At the HSE06 level, tellurium(II) oxide (TeO) in P4₂/mmc shows an atomic volume of 18 Å³ per atom.
According to r2SCAN, BaSrV₂O₆ in P4/mmm has an atomic volume of 12 Å³ per atom.
According to r2SCANh, BaTaNbO₆ in R3 has an atomic volume of 17 Å³ per atom.
According to PBEsol, Hf4Pd3Se in Im-3m has an atomic volume of 18 Å³ per atom.
According to r2SCAN, CoNi₃ in P6̄m2 has an atomic volume of 11 Å³ per atom.
At the r2SCAN level, PdPtBe₄ in F222 shows an atomic volume of 10 Å³ per atom.
According to r2SCAN, ScGaNb₂O₈ in P2 has an atomic volume of 11 Å³ per atom.
At the r2SCAN level, gallium(II) oxide (GaO) in I4/mmm shows an atomic volume of 14 Å³ per atom.
At the r2SCAN level, YHf₂N₃ in I4/mmm shows an atomic volume of 12 Å³ per atom.
According to r2SCAN+rVV10, Cd3Sn in Pm-3m has an atomic volume of 23 Å³ per atom.
According to r2SCAN, WRe₈C in Pmn2₁ has an atomic volume of 14 Å³ per atom.
At the r2SCAN level, Ta2MoO6 in P42/mnm shows an atomic volume of 12 Å³ per atom.
At the r2SCAN+rVV10 level, HfIrAs in Pnma shows an atomic volume of 16 Å³ per atom.
According to r2SCAN+D4, Pt₄HfS₆ in C2/m has an atomic volume of 23 Å³ per atom.
According to r2SCAN+rVV10, Zn₃CoTe₄ in P4̄3m has an atomic volume of 28 Å³ per atom.
At the r2SCAN level, VNiH₃ in Cmcm (ISPIN = 1) shows an atomic volume of 6 Å³ per atom.
At the HSE06 level, Cs₃CuSiPoTe₃ in P2₁2₁2₁ shows an atomic volume of 42 Å³ per atom.
At the r2SCAN level, BaCoN in Pnma shows an atomic volume of 20 Å³ per atom.
At the r2SCAN level, Ti2CuSn4 in P4/mbm shows an atomic volume of 21 Å³ per atom.
At the r2SCANh level, Ta₂V₄O₉ in C2/c shows an atomic volume of 11 Å³ per atom.
At the r2SCANh level, Rb2BaHf4Ge3O16 in Cm shows an atomic volume of 21 Å³ per atom.
At the r2SCAN+U level, CoAl2BO6 in Pnma (no spin) shows an atomic volume of 8 Å³ per atom.
According to r2SCAN, Ta2Nb4C5N in C2/m has an atomic volume of 11 Å³ per atom.
At the r2SCAN level, Hf5S8 in R-3m shows an atomic volume of 20 Å³ per atom.
When MnSnO3 (R-3) is measured, the volume is 12.02 Å³/atom (diffraction). According to r2SCAN+U, perovskite manganese metastannate in Pnma has an atomic volume of 11 Å³ per atom.
According to r2SCAN+rVV10, ZnAlSbTe in R3m has an atomic volume of 29 Å³ per atom.
At the r2SCAN+rVV10 level, Ba₃O₂ in P4/nmm shows an atomic volume of 27 Å³ per atom.
At the r2SCAN level, ZnAl3SiAs5 in R3m shows an atomic volume of 23 Å³ per atom.
In the lab, WO3 (P21/c) shows a volume of 13.24 Å³/atom (diffraction). According to HSE06, tungstia (WO₃) in Pbcm has an atomic volume of 14 Å³ per atom.
At the r2SCAN level, Ga₄GeAs₃ in I4̄2m shows an atomic volume of 23 Å³ per atom.
According to r2SCAN+rVV10, BiMgCdAlTe₂ in P3m1 has an atomic volume of 33 Å³ per atom.
At the r2SCAN level, Pd₇Zn₈ in Immm shows an atomic volume of 14 Å³ per atom.